Calculated properties

formula, symmetry, system, functional, remark, result, experiment
MgAsSe3, R-3, -, HSE06+D3, -, median optical transition energy 5.904 eV, -
Sr2Ca, I4/mmm, "(110)-oriented surface, 8.7 Å film", GGA-PBEsol, -, density of states N(E) averaged over approximately E_F ± 0.2 eV 1.217 states/eV per atom, -
Mo6Cr7, R-3m, -, rMS-RPBEl, -, density of states N(E) averaged over approximately E_F ± 0.4 eV 1.081 states/eV per atom, -
MgCdSTe, Pmc21, -, r²SCAN, -, Hill shear modulus 15.51 GPa; aggregate Young's modulus Y (VRH) 42.02 GPa; ν_H 0.355; v_L (polycrystal) 4.019 km/s; polycrystalline shear wave velocity 1.906 km/s; Θ_D (elastic) 208.2 K, -
Mg2Y3, P4/mmm, "(101) surface, 10.9 Å film", HSE12s, doubtful: it includes the strain energy of another functional's geometry, γ_surf 1.01 J m⁻², -
Pt2NiAl3, P4/mmm, -, GGA-PBEsol, -, C33 213.4 GPa; C44 98.81 GPa; ν_H 0.396, -
Rh5Sn3, Cmmm, "indium atom occupying a tin lattice site (In_Sn) (8-fold site), 1 in 12", r²SCAN+SOC, -, density of states N(E) averaged over approximately E_F ± 0.4 eV 0.544 states/eV per atom, -
Al2O3, C2/c, -, GGA-PBEsol, -, computed energy gap 4.59 eV, Al2O3 (R-3c): band gap 8.8 eV
Mg2AuAg, Fm-3m, "cadmium atom occupying a magnesium lattice site (Cd_Mg), 1 in 16", GGA-PBEsol, -, density of states N(E) averaged over approximately E_F ± 0.4 eV 0.272 states/eV per atom, -
Ru4CoAu4, I4/mmm, -, HSEsol, doubtful, excess enthalpy over a mechanical mixture of I4/mmm Ru4Au5 and I4/mmm Ru4Co5 -62.18 meV/atom, -
chalcostibite CuSbS2, Pnma, "carbon atom occupying a sulfur lattice site (C_S) (3-fold site), 1 in 16", MACE-MPA-0+D3(BJ) (machine-learned potential), -, substitution energy 3.62 eV, -
Fe2NiAs, I4/mmm, -, PBEsol+DMFT, -, maximum long-time d-shell magnetic moment in the paramagnetic phase 2.047 Bohr magnetons; max. instantaneous d moment 2.453 Bohr magnetons, -
Sn2Si5C6Ge, R3m, -, r²SCAN, -, E_form 0.28 eV/atom, -
SrSnO3, Imma, "sulfur atom occupying an oxygen lattice site (S_O) (3-fold site), 2.78% S", HSE, -, computed width of the largest electronic gap close to E_F 3.002 eV; computed E_LUMO − E_HOMO 3.002 eV, undoped SrSnO3 (Pnma): band gap 3.93 eV
Co2WSi3, P-4m2, "neutral cobalt-on-silicon antisite (Co_Si) (site 2 of 3), 24-atom cell, from the pure elements", GGA-PBEsol, -, formation enthalpy 2.83 eV, -
Mo2SSe2Te, Pmn21, "neutral Mo vacancy (next to 3 S and 3 Se), 24-atom cell", DD-RSH-CAM, -, computed E_LUMO − E_HOMO 0.188 eV, -